Calculations on Y4AlN3 (P63/mmc) with r2SCAN yield a magnetic moment of 0.0 μB per atom.
With r2SCAN, we obtain for AuAs2 (Pa-3) a magnetic moment of 0.0 μB per atom.
With r2SCAN, we obtain for WAl (Pm-3m) (remark: the magnetic order is undecided) a magnetic moment of 0.0 μB per atom.
Calculations on Zr10Ga3Sb3 (P-62m) with r2SCAN yield a magnetic moment of 0.0 μB per atom.
With r2SCAN, we obtain for Mg4TiN4 (P-1) a magnetic moment of 0.0 μB per atom.
With r2SCAN, we obtain for orthorhombic Pt3Si a magnetic moment of 0.0 μB per atom.
Calculations on La3BiO6 (R-3) with r2SCAN yield a magnetic moment of 0.0 μB per atom.
With r2SCAN, we obtain for kagome Fe3Sn2 (R-3m) a magnetic moment of 1.5 μB per atom. As measured, Fe3Sn2 (R-3m) has a net moment of 1.18 μB/atom (roughly, at 5 K).
Calculations on FeIr (Pm-3m) with r2SCAN yield a magnetic moment of 0.0 μB per atom.
Calculations on Cd4OS3 (Pmn21) with r2SCAN yield a magnetic moment of 0.0 μB per atom.
Calculations on HfTiC2 (R-3m) with r2SCAN yield a magnetic moment of 0.0 μB per atom.
With r2SCAN, we obtain for Rh2Ir (Cmcm) a magnetic moment of 0.0 μB per atom.
Calculations on Ti2Sn3 (Cmce) with r2SCAN yield a magnetic moment of 0.0 μB per atom.
With r2SCAN, we obtain for white tin (Sn) a magnetic moment of 0.0 μB per atom.
With r2SCAN, we obtain for MgGa2GeO6 (P21/c) a magnetic moment of 0.0 μB per atom.
Calculations on ordered Ga0.75Al0.25P (I-42m) with r2SCAN+rVV10 yield a magnetic moment of 0.0 μB per atom.